DFT results

Al₇P₅Sb₂ [R3m]
functional: optB88-vdW
cell volume per atom: 23.2 Å3/atom

Zr₅TeS₃ [Cm]
functional: PET-MAD-S 1.6 (machine-learned potential)
formation enthalpy: -1.34 eV atom⁻¹

SrNiS₂O [Cmcm]
functional: PBEsol
cell volume per atom: 16.5 Å3/atom

MnHgF₂ [C2/m], +3% biaxial strain in the (001) plane
functional: r2SCAN
largest atomic spin magnetic moment: 4.616 Bohr magnetons

Mo2Ru3IrCo2 [Pmm2]
functional: PBEsol
electronic density of states near the Fermi level (within about 0.2 eV): 0.787 states/eV per atom

Be₈CoIrAl₂ [P-4m2]
functional: r2SCAN
unit cell dimension a: 4.260 Å
lattice parameter c: 12.04 Å
density: 5.736 g/cm³
mean nearest-neighbor separation: 2.231 Å
d_min(Al–first shell): 2.456 Å
first-shell Al bond distance (max.): 2.638 Å

Ti₃Cu₂NiGa₂Al [Amm2]
functional: PBEsol
formation enthalpy: -0.42 eV atom⁻¹

Cd3SSe2 [P3m1]
functional: r2SCAN
electron effective mass: 0.11 m₀

Ti₁₀Mn₈FeRu [I4/mmm]
functional: PBEsol
remark: doubtful
spin polarisation in the vicinity of the Fermi level: -33.14 %
largest atomic spin magnetic moment: 0.892 Bohr magnetons

Ag₂SiTe₃ [Imm2]
functional: PET-MAD-S 1.6 (machine-learned potential)
formation enthalpy: -0.09 eV atom⁻¹

Cd₄SnSe₅ [I-4]
functional: HSE06
density: 5.202 g/cm³
mean nearest-neighbor separation: 2.692 Å
unit cell dimension a: 9.890 Å
lattice parameter c: 6.286 Å
average distance from the Sn site to its 4 nearest neighbors: 2.895 Å

HfInS2 [R-3m]
functional: r2SCAN+rVV10
cell volume per atom: 24.0 Å3/atom

HI₃ [P2₁/m]
functional: HSE06+D3
cell volume per atom: 42.5 Å3/atom

La₂HfRh₄Ge₃ [P-4m2], +2% biaxial strain in the (100) plane, other dimensions held
functional: r2SCAN
mean nearest-neighbor separation: 2.701 Å
d_min(Hf–first shell): 2.645 Å
first-shell Hf bond distance (max.): 2.668 Å

N [R-3c], at 1 GPa
functional: RS-DDH
theoretical minimum vertical band gap: 13.09 eV
observed: N2 (Pa-3): optical gap 8.5 eV (film, 6 K, VUV absorption)

FeBi₆O₁₂ [R-3]
functional: WC
net magnetization: 0.16 μB per atom